{"compound": "Pb3CdS4", "space_group": "R-3m", "method": "PBE", "hole effective mass (harmonic mean over directions) [m_e]": 0.327}
{"compound": "ordered NaCl0.2Br0.8", "space_group": "I4/mmm", "method": "PBE", "a-axis lattice constant [angstrom]": 4.227, "cell length c [angstrom]": 29.84, "crystal density [g/cm^3]": 2.928, "average nearest-neighbor distance [angstrom]": 2.935}
{"compound": "rocksalt ScN", "space_group": "Fm-3m", "system": "(001) biaxial strain, ε = +2.4%", "method": "PBE", "crystal density [g/cm^3]": 4.132, "average nearest-neighbor distance [angstrom]": 2.226, "shortest Sc–neighbor distance in the first coordination shell [angstrom]": 2.226, "maximum first-shell Sc–neighbour separation r_max [angstrom]": 2.307, "out-of-plane strain ε_⊥ for the (001) orientation [%]": -1.208, "expt.": "unstrained ScN (cubic, Fm-3m): density = 4.21 g/cm³ (theoretical density)"}
{"compound": "B2 MgLa", "system": "-3% (001) biaxial strain, out-of-plane dimension fixed", "method": "PBE", "remark": "doubtful", "energy difference ΔE with respect to the unstrained lattice [meV per atom]": 13.90}
{"compound": "MgYGaSnN4", "space_group": "Pm", "method": "PBEsol", "remark": "doubtful", "ε_s": 12}
{"compound": "Mg2CdZn3O6", "space_group": "P3m1", "system": "+1.2% biaxial strain in the (11-20) plane", "method": "PBEsol", "hole effective mass (harmonic mean over directions) [m_e]": 1.131, "energy difference ΔE with respect to the unstrained lattice [meV per atom]": 2.674, "average in-plane stress (σ_xx + σ_yy)/2 (tensile > 0) [GPa]": 3.511}
{"compound": "Ga2AlSb3", "space_group": "P3m1", "system": "(10-10) biaxial strain, ε = -1%", "method": "PBEsol", "lowest zone-centre optic mode frequency (negative when imaginary) [cm⁻¹]": 27.60}
{"compound": "TiMo", "space_group": "Cmmm", "system": "at p = 12 GPa", "method": "LDA", "volume [A^3/atom]": 14}
{"compound": "HfZr2Nb2N5", "space_group": "R3m", "system": "at 12 GPa", "method": "r2SCAN", "volume [A^3/atom]": 11}
{"compound": "Cs4HFBr2", "space_group": "Cmmm", "method": "PBE", "volume [A^3/atom]": 38}
{"compound": "BN", "space_group": "P-6m2", "system": "at p = 8 GPa", "method": "GFN1-xTB (tight binding)", "volume [A^3/atom]": 8, "expt.": "BN (F-43m) at ambient pressure: volume = 5.91 Å³/atom (diffraction)"}
{"compound": "InGaAlP3", "space_group": "Imm2", "system": "(001) biaxial strain, ε = +1%", "method": "PBE+D3(BJ)", "volume [A^3/atom]": 22}